First-principles data

Compound & Space group & System & Functional & Remark & Result & experimental value \\
\hline
K$_{4}$Na$_{2}$AsBi & P-6m2 & - & r2SCAN & - & wavenumber of the lowest-lying optical phonon at the Brillouin zone centre (negative if imaginary) 41.70 cm^-1 & - \\
Pd$_{3}$Ge & Fm-3m & - & SCAN+rVV10 & - & E$_{f}$ -0.34 eV/atom & - \\
Pt$_{2}$ZnGe$_{2}$ & P-3m1 & under 8 GPa & r2SCAN & - & average volume per atom 16.0 Å3/atom & - \\
Ni5Sn & R32 & spins ferromagnetic & AM05 & doubtful: it includes the strain energy of another functional's geometry & E$_{f}$ -0.10 eV/atom & - \\
MgYAu$_{2}$ & Amm2 & - & PBEsol+SOC & doubtful: it includes the strain energy of another functional's geometry & ΔE (vs. P63/mmc phase) 94.55 meV atom⁻¹ & - \\
Rb$_{2}$MgPo$_{2}$ & Ibam & - & PET-MAD-S 1.6 (machine-learned potential) & - & average volume per atom 43.3 Å3/atom & - \\
TiVSn$_{2}$S$_{8}$ & P2/m & - & BEEF-vdW & - & density of states N(E) averaged over approximately E$_{F}$ ± 0.4 eV 0.362 states/eV per atom; spin polarization ratio near the Fermi energy 54.07 %; largest atomic spin magnetic moment 0.969 Bohr magnetons & - \\
rhodplumsite (Rh$_{3}$Pb$_{2}$S$_{2}$) & - & under biaxial strain of -1.6% in the (0001) plane & TPSS & - & density of states N(E) averaged over approximately E$_{F}$ ± 0.2 eV 0.482 states/eV per atom & - \\
C$_{17}$H$_{15}$NO$_{4}$ & P1 & under 6 GPa & BEEF-vdW & - & average volume per atom 8.0 Å3/atom & C17H15NO4 (P1) at ambient pressure: volume 10.02 Å³/atom (293 K, diffraction) \\
MnFe$_{3}$S$_{4}$ & P-42m & - & SevenNet-0 (machine-learned potential) & - & VRH shear modulus G 23.56 GPa; Young's modulus (Voigt–Reuss–Hill average) 59.56 GPa; Poisson's ratio ν$_{H}$ in the Hill approximation 0.264; isotropic aggregate V$_{P}$ 4.183 km/s; polycrystalline transverse sound velocity 2.368 km/s; θ$_{D}$^el 302.9 K & - \\
TaMn$_{2}$In & P4/mmm & treated as non-magnetic & OFR2 & - & average volume per atom 14.6 Å3/atom & - \\
Sc$_{6}$C & P-31m & - & LDA & - & density of states N(E) averaged over approximately E$_{F}$ ± 0.2 eV 1.670 states/eV per atom & - \\
Ag$_{5}$PO$_{4}$F$_{2}$ & Amm2 & -3% uniaxial deformation along [100] & SevenNet-l3i5+D3(BJ) (machine-learned potential) & - & average volume per atom 13.9 Å3/atom & - \\
Cu$_{4}$MnTe$_{4}$ & I-42m & - & PBEsol & - & calculated energy band gap 0.00 eV & - \\
Cd$_{5}$ZnS$_{3}$Se$_{3}$ & P3m1 & under biaxial strain of -1.5% in the (10-10) plane & PBEsol & - & hole eff. mass (directional harmonic avg.) 0.233 m₀; elastic strain energy 3.140 meV atom⁻¹; average of the two in-plane principal stresses (tension taken as positive) -1.187 GPa & - \\
ZrTiVS$_{6}$ & Cm & lattice parameters set to ZrTiVSe$_{6}$ values & r2SCAN & - & largest atomic spin magnetic moment 1.091 Bohr magnetons & - \\
Al$_{4}$CO$_{4}$ (aluminium tetraoxycarbide) & Cmc2$_{1}$ & ε = +1% along [100], all other strain components zero & r²SCANh & - & calculated energy band gap 5.01 eV & - \\
C14H14N4O4 & P-1 & +4.5% biaxial strain in the (100) plane, other dimensions held & vdW-DF-cx & - & calculated minimum direct band gap 1.600 eV & - \\
CoGeOS & P4/nmm & - & r²SCAN+rVV10 & - & average volume per atom 16.8 Å3/atom & - \\
AlPGeS & P3m1 & - & HSE06+D3 & - & bulk elastic modulus 32 GPa & - \\
AuAgS$_{4}$ & P2/c & - & MGGAC & - & electron effective mass m* 0.36 m₀ & - \\
Cd$_{4}$PbTe$_{5}$ & R-3m & - & HSE06 & doubtful & density of states N(E) averaged over approximately E$_{F}$ ± 0.2 eV 0.158 states/eV per atom & - \\
EuSe$_{2}$ (europium diselenide) & Immm & - & MACE-MPA-0 (machine-learned potential) & - & E$_{f}$ -1.31 eV/atom & - \\
CaCe$_{3}$Se$_{4}$ & Cmmm & - & HSE06 & - & magnetic moment per atom 0.42 Bohr magnetons per atom & - \\